Benchmark for K2BiWO4(PO4) (Ibca)

Volume: calculated: r2SCAN 16.74 Å³/atom | measured: 16.63 Å³/atom (293 K, diffraction)